FeSi-type OsSi; AM05; atomic volume 13.3 Å^3/atom; vs expt.: volume 13.22 Å³/atom (diffraction)
NaCuClI (R3m), at a pressure of 2 GPa; r2SCANh; calculated lowest direct bandgap 2.905 eV
SnMoO4F2 (Pmmm), at 6 GPa; PBE; calculated band-gap energy 0.00 eV
CdHgZnSe₃ (P3m1); PBE; lowest zone-center optical phonon frequency (negative if imaginary) 24.56 cm⁻¹
wurtzite GaN (P6₃mc); PBEsol; calculated band-gap energy 1.87 eV; vs expt.: band gap 3.44 eV (hexagonal, 298 K)
Cs₂Se (P6₃/mmc), at a pressure of 0.5 GPa; GLLB-SC; electron band mass 0.30 m_e
CuGaSi₂O₆ (C2/c); PBEsol; atomic volume 13.7 Å^3/atom
Mg₂GeTiO₆ (P4/mmm); MACE-MPA-0 (machine-learned potential); E_f -2.23 eV per atom
InAgO (P4̄2m); PBE (remark: doubtful: it includes the strain energy of another functional's geometry); E_f -0.21 eV per atom
Ba₂FeNbO₆ (P4/mmm), in the ferromagnetic phase; r2SCAN; average DOS within approximately ±0.4 eV of the Fermi level 0.108 states/eV per atom; spin polarization near the Fermi level -43.57 %; maximum site-projected spin moment 4.025 μ_B
Pb5Ge3O8 (Cm), at 1 GPa; LDA; reciprocal of the direction-averaged inverse hole effective mass 2.236 m_e
Ga4TeSe3 (P3m1), +1.5% uniaxial strain along [1-100]; PBE+D3(BJ); a 3.900 Å; unit-cell edge length c 15.97 Å; theoretical density 5.124 g/cc; mean nearest-neighbour (NN) spacing 2.494 Å; smallest first-neighbour distance of selenium 2.507 Å; longest Se–neighbour distance in the first coordination sphere 2.522 Å
Ti6GaSn (P-6m2); r2SCAN (remark: doubtful: it includes the strain energy of another functional's geometry); E_f -0.33 eV per atom
BaSrPb₂O₆ (Fm3̄m); WC; lowest zone-center optical phonon frequency (negative if imaginary) -203.4 cm⁻¹
Al3Ga2P4As (R3m); LDA (remark: doubtful: it includes the strain energy of another functional's geometry); E_f -0.49 eV per atom
Hf₂WC₃ (I4/mmm); PBEsol; atomic volume 11.4 Å^3/atom
KScHf₂O₆ (I4̄2m); PBE+U (remark: doubtful); electron band mass 4.31 m_e
NaMnBi (P4/nmm), +0.75% biaxial strain in the (110) plane; TASK; reciprocal of the direction-averaged inverse hole effective mass 0.316 m_e; maximum site-projected spin moment 4.339 μ_B; vs expt.: unstrained NaMnBi (PbFCl type, P4/nmm): ordered moment 4.58 μB (for Mn, extrapolated to 0 K)
Ag₂NiSn (Pmn2₁), (010) biaxial strain, ε = -0.8%; PBEsol; average DOS within approximately ±0.2 eV of the Fermi level 0.468 states/eV per atom; elastic strain energy 0.807 meV/atom; direction-averaged in-plane stress σip (positive for tension) -0.911 GPa
alpha-quartz GeO₂; PBE; atomic volume 14.0 Å^3/atom; vs expt.: volume 13.54 Å³/atom (298 K, diffraction)
PdAu₂In₃ (Cmmm), (100) biaxial strain, ε = -1%; r2SCAN; longest In–neighbour distance in the first coordination sphere 3.274 Å; perpendicular strain ε⊥ along the (100) normal 0.992 %
L10 FePt (P4/mmm); PBEsol; total magnetic moment per atom 1.60 μB per atom; vs expt.: net moment 1.7 μB/atom
wurtzite GaAs; r2SCAN; bulk modulus 72 GPa; vs expt.: GaAs (F-43m): bulk modulus 75.5 GPa (300 K, adiabatic)
LaYTa₂O₈ (P2), under uniaxial strain of -0.8% in the [001] direction; SevenNet-l3i5+D3(BJ) (machine-learned potential); atomic volume 13.1 Å^3/atom